r2SCAN predicts that Ti2ZrSr3O9 (P4/mmm, no. 123) (biaxially strained by +2% in the (110) plane) has a calculated minimum vertical band gap of 2.419 eV. optB86b-vdW predicts that SnGeS3Se (P1) (+1.5% biaxial strain in the (001) plane) has a conduction-band effective mass of 0.35 mₑ. In experiments on PtCo (CuAu type, P4/mmm) at ambient pressure, the saturation moment per atom is 1 μB (0 K, ordered state). LDA predicts that Bh-ordered PtCo (pressurized to 8 GPa) has a net spin moment of 1.07 Bohr magnetons per atom. PET-OMat-S (machine-learned potential) gives Fe2CoMn2 (I4mm) (remark: without LO-TO splitting) a highest Γ-point phonon frequency of 273 1/cm. PET-OMAD-S (machine-learned potential) gives Ta2NbTi2Si5 (R3m, no. 160) (remark: without LO-TO splitting) a highest Γ-point phonon frequency of 400 1/cm. As measured, unstrained BN (F-43m) has a volume of 5.91 Å³/atom (diffraction). GFN1-xTB (tight binding) predicts that BN (boron nitride) (Fmm2, no. 42) (biaxially strained by +0.75% in the (010) plane) has a volume per atom of 9.4 A^3/atom. HSE06 gives BiScO3 (bismuth scandium oxide) (R3m, no. 160) a calculated band gap of 4.14 eV. PBEsol predicts that zinc-blende Si0.5Ge0.5 has a ΔE (vs. Pmna phase) of 2.610 meV/atom. r2SCAN predicts that sinoite (disilicon dinitride oxide) has a calculated minimum vertical band gap of 5.611 eV. PET-OMat-S (machine-learned potential) predicts that GeIn2S2Te2 (Imm2, no. 44) has a volume per atom of 27.0 A^3/atom. PBEsol predicts that MoIrCuAl6 (I4mm) has a density of states N(E) averaged over approximately EF ± 0.2 eV of 0.405 states/eV per atom. HSE06@PBE predicts that a sheet of InSe (+1.6% uniaxial strain in its plane, at right angles to a shortest lattice vector) has an electron affinity (EA) of 4.43 eV. PBEsol gives Mo3Nb2HfN6 (P3m1, no. 156) (-1.5% uniaxial deformation along [1-100]) a density of states N(E) averaged over approximately EF ± 0.4 eV of 0.369 states/eV per atom, a total energy per atom referenced to zero strain of 3.079 meV/atom and a stress along the uniaxial loading direction (positive for tension) of -6.553 GPa. PBEsol predicts that Tl3AsSe2S (Cm, no. 8) (biaxially strained by +2.25% in the (001) plane) has a cell parameter a of 7.436 angstrom, a b-axis lattice constant of 9.801 angstrom, a c of 6.057 angstrom, a ρ of 7.536 g cm⁻³, a mean NN distance of 2.641 angstrom and a shortest As–neighbor distance in the first coordination shell of 2.250 angstrom. Experimentally, ScN (Fm-3m) has a volume of 11.46 Å³/atom (diffraction). optB88-vdW predicts that B1 scandium mononitride has a volume per atom of 11.4 A^3/atom. PET-OMAD-S+D3(BJ) (machine-learned potential) gives Ga2PBr (R3m) a C44 of 8.11 GPa and a Poisson's ratio (Voigt–Reuss–Hill average) of 0.270. LDA predicts that Ge2Ga2O5 (P-3m1, no. 164) has a harmonic mean of the directional hole effective masses of 1.061 mₑ. HSE06@PBE gives SnHfSiO6 (P2) (+3% uniaxial strain along [010]) a calculated minimum vertical band gap of 5.305 eV. PET-OMat-S (machine-learned potential) predicts that CoTi (Pm-3m, no. 221) ((001)-plane biaxial strain: -4.5%, cell clamped out of plane) (remark: not the ground state; without LO-TO splitting) has a highest Γ-point phonon frequency of 266 1/cm. MACE-MPA-0 (machine-learned potential) gives MgNb2O6 (Cmmm) a θD from the mean sound velocity of 578.6 K. PBEsol predicts that a 2D form of CdCl2 (cadmium(II) chloride) has an average in-plane Young's modulus of the sheet of 27.31 N/m. Measurements on unstrained TlInS2 (layered, C2/c) find a smallest direct gap of 2.58 eV (10 K, absorption and reflection spectroscopy). AM05 gives TlSe-type thallium indium sulfide (shear strain of +1.5% between the [001] and [100] directions) a calculated minimum vertical band gap of 0.846 eV. PBEsol predicts that NiPtSi4 (R-3m, no. 166) (pressurized to 2 GPa) has a calculated band gap of 0.00 eV. PET-OMat-S (machine-learned potential) predicts that VAlC2 (P3m1, no. 156) (-1% uniaxial deformation along [0001]) has a total energy per atom referenced to zero strain of 0.805 meV/atom and a stress along the uniaxial loading direction (positive for tension) of -2.334 GPa.